SnSiO4 in C2221, +2% biaxial strain in the (001) plane, other dimensions held by HSE06@PBE => calculated band gap 4.88 eV
FeMn3La4Si4 in Pmm2, #25, (001) plane strained biaxially by -1.5% by LAK => calculated band gap 0.00 eV
ordered Hf0.5Zr0.5SiO4 in P2, #3 by PBE0 => calculated band gap 6.16 eV
NbLuO4 in P2_1, #4 by WC => calculated band gap 2.75 eV
MgGeNBi in P3m1 by hybrid DFT (HSE06) => calculated band gap 0.00 eV
ordered LiTa0.5Nb0.5O3 in R-3, #148, (0001) biaxial strain, ε_∥ = -4.5%, ε_⊥ = 0 by mBJ => calculated band gap 4.05 eV
HfSiO4 in C2, on the lattice of TiSiO4 by PBE+U => calculated band gap 4.98 eV [expt.: unstrained HfSiO4 (amorphous): band gap = 6.0 eV]
alpha-Li2O, pressure: 3 GPa by GW (G₀W₀@PBEsol) => calculated band gap 7.45 eV [expt.: Li2O (Fm-3m) at ambient pressure: band gap = 8.0 eV (single crystal)]
RuPbO3 in Pm-3m, #221 by hybrid DFT (HSE06) => calculated band gap 0.00 eV
RuZrSr2O6 in I4/m, #87, (001) plane strained biaxially by +4.5% by DFT-LDA => calculated band gap 0.00 eV
PbSiC2 in P-4m2, #115 by PBE+D3 => calculated band gap 1.07 eV
Li8TiO6 in R-3, at 9 GPa by WC => calculated band gap 3.54 eV
ordered Ge0.75Si0.25O2 in Cmmm, #65, (001) plane strained biaxially by +1% by HSE06@PBE => calculated band gap 4.16 eV
NbLi7O6 in R3, #146 by RPBE => calculated band gap 3.72 eV
ordered Ga0.75In0.125Al0.125N in P-42m, #111, (001) plane strained biaxially by -0.5% by HSE06@PBE => calculated band gap 2.79 eV
Si3C5 in P-43m, #215, (001) plane strained biaxially by -0.75% by HSE06@PBE => calculated band gap 2.22 eV
ordered In0.75Ga0.25Te0.25Se0.75 in P3m1, #156 by HSE06@PBE => calculated band gap 0.93 eV
Ga2In2N3As in Pm, #6, under uniaxial strain of -1.5% in the [100] direction by RPBE => calculated band gap 0.00 eV
NiFe2 in I4/mmm, #139, pressure: 3 GPa by DFT (PBE) => calculated band gap 0.00 eV
ordered Ta0.5Nb0.5As in Imm2, #44, (100) plane strained biaxially by +0.8% by DFT-LDA => calculated band gap 0.00 eV
wurtzite InAs in P6_3mc, #186, (0001) plane strained biaxially by +0.5% by WC => calculated band gap 0.00 eV [expt.: InAs (wurtzite, P63mc): band gap = 0.44 eV (nanostructure, 300 K, polarized photocurrent spectroscopy)]
InGa2As2Bi in P3m1, #156 by DFT (PBEsol) => calculated band gap 0.00 eV
GeBiSb3Te7 in P3m1, #156, (0001) plane strained biaxially by +0.5% by PBE0@PBE (remark: doubtful: the step to a band edge, which was taken from another method's bands, may not hold here) => calculated band gap 0.77 eV
AlB5N6 in R32, #155, (0001) plane strained biaxially by -1% by PBE0@PBE => calculated band gap 5.97 eV